Computed values

Q: What does TPSS give for Ca1 Pd8 Sn4 Sr1 (space group No. 97) (cell parameters taken from SrCaNi₈Sn₄)?
A: The density of states within about 0.4 eV of the Fermi level is 0.365 states/eV per atom.

Task: estimate the DFT-PBEsol result for Hf1 Ni1 Si4 Zr2 (space group No. 6) (cell parameters taken from HfTi₂NiSi₄).
Answer: calculated band gap 0.00 eV

Q: What does DFT (r2SCAN) give for Bi1 Cl6 K1 Mn1 (space group No. 149) (ferromagnetically ordered)?
A: The volume is 30.3 Å³ per atom.

Q: What does optB88-vdW give for Co1 Ga2 (space group No. 123)?
A: The volume is 15.3 Å³ per atom.

Task: estimate the r2SCAN+D3(BJ) result for PdTeSe (space group P-3m1).
Answer: lattice constant a 3.913 Å, lattice constant c 19.87 Å, density 7.891 g/cm³ and mean distance to the nearest neighbour 2.613 Å

Q: What does DFT-PBEsol give for Ge1 V3 (space group No. 63)?
A: The bulk modulus is 197 GPa.
Experimentally, Ge1 V3 (Pm-3n) has a bulk modulus of 168 GPa.

Q: What does DFT (r2SCAN) give for Ge1 Nb1 O4 (space group No. 65) ((001)-plane biaxial strain: +1%)?
A: The lattice constant a is 6.612 Å, the lattice constant b is 6.722 Å, the lattice constant c is 2.886 Å, the density is 5.944 g/cm³, the mean distance to the nearest neighbour is 1.926 Å and the shortest distance from Nb to its first shell of neighbours is 2.038 Å.

Task: estimate the rSCAN result for Al3 Ga2 P5 (space group No. 8) (+1.5% [100] uniaxial strain).
Answer: volume 20.7 Å³ per atom

Task: estimate the MACE-MPA-0 (machine-learned potential) result for L10 TiIr (under +1.8% shear between [001] and [100]).
Answer: energy relative to the unstrained cell 0.923 meV/atom and shear stress 1.103 GPa

Task: estimate the DFT-PBEsol result for Au3 In2 Pd1 (space group No. 156).
Answer: formation energy -0.11 eV per atom

Task: estimate the DFT (r2SCAN) result for TiB (space group I41/amd).
Answer: volume 10.6 Å³ per atom
When TiB (Pnma) is measured, the volume is 10.67 Å³/atom (diffraction).

Q: What does hybrid DFT (HSE06) give for Tl3SbF6 (space group R3)?
A: The density is 6.628 g/cm³, the mean distance to the nearest neighbour is 2.329 Å, the lattice constant a is 6.852 Å, the lattice constant c is 15.69 Å and the mean distance from the Tl site to its 6 nearest neighbours is 2.844 Å.